First-principles data

HSE06 run on Heusler Ru2SnZr, +0.5% (001) biaxial strain finished: frequency of the lowest Γ-point optical mode (negative values denote imaginary frequencies) = 186.6 cm^-1
PET-OMAD-S (machine-learned potential) run on Mo7Ti in Cmmm (remark: without LO-TO splitting) finished: ω_max(Γ) = 290 cm^-1
HSE12+SOC run on TiMoNi in Fmmm finished: density of states within about 0.2 eV of the Fermi energy = 0.633 states/eV per atom
r2SCAN run on Al2Ga2InP5 in I-4m2 finished: ΔH_f = -0.57 eV per atom
DD-RSH-CAM run on AuMgRbSe2 in P2/c finished: theoretical direct band gap = 3.878 eV
vdW-DF3-opt1 run on Ti4PAsBiSb in P2/m, +3% biaxial strain in the (001) plane finished: theoretical bandgap energy = 0.00 eV
r2SCAN run on BeCd3Se2Te2 in Pmm2 finished: density ρ = 5.508 g cm⁻³, average distance from each atom to its closest neighbor = 2.605 angstrom, cell parameter a = 4.262 angstrom, cell length b = 4.303 angstrom, c-axis lattice parameter = 12.49 angstrom, ⟨d_NN⟩ (Cd site, 4-fold coordination) = 2.726 angstrom
PBEsol run on Mg4O5S3 in R3 (remark: doubtful) finished: m_h* (harmonic average over directions) = 2.099 mₑ
r²SCAN+D3(BJ) run on PtSSe3Sn in P3m1 finished: atomic volume = 23.1 Å^3/atom
LDA run on OsSb2 in Pnnm finished: atomic volume = 20.7 Å^3/atom; vs experimental value: volume 21.26 Å³/atom (diffraction)
TASK run on GaIn3SSeTe2 in Cm finished: theoretical bandgap energy = 1.50 eV
r²SCAN+D3(BJ) run on As2SSb2SeTe4 in P2/m finished: frequency of the lowest Γ-point optical mode (negative values denote imaginary frequencies) = 42.59 cm^-1
PET-OMat-S (machine-learned potential) run on CSi6Sn in Pm finished: frequency of the lowest Γ-point optical mode (negative values denote imaginary frequencies) = 63.85 cm^-1
r2SCAN run on NiSi2 in Cmce finished: density of states within about 0.4 eV of the Fermi energy = 0.278 states/eV per atom
EAM (force field) run on TaMo2 in P4/mmm finished: frequency of the lowest Γ-point optical mode (negative values denote imaginary frequencies) = 83.97 cm^-1
optPBE-vdW run on 2H-CrS2 finished: atomic volume = 17.1 Å^3/atom
r2SCAN run on CdHg2Te5Zn2 in R3m finished: atomic volume = 32.6 Å^3/atom
rSCAN run on AgCdCuGeS4 in I-4 finished: theoretical bandgap energy = 0.68 eV
LDA run on Ag2Ni3Sn2 in R-3m finished: ΔH_f = -0.04 eV per atom
HISS+SOC run on BIn3N2P2 in P-4m2, +0.75% (001) biaxial strain finished: atomic volume = 16.5 Å^3/atom
PBEsol run on ordered Sc0.5Ga0.5N in Pmc2_1 finished: ΔH_f = -1.14 eV per atom
r²SCAN+D3(BJ)-ATM run on Cd3S2Se4Zn3 in P3m1 finished: atomic volume = 24.3 Å^3/atom
PBEsol run on Al3CoCu3Ni2Zn3 in Cmm2 finished: ΔH_f = -0.30 eV per atom
HSE06+BSE run on BaO8V2Zr in P-3m1 finished: lowest direct exciton binding energy = 1.477 eV, spectral position of the lowest-energy bright exciton = 3.253 eV, refractive index n at 589 nm with electron-hole interaction = 2.027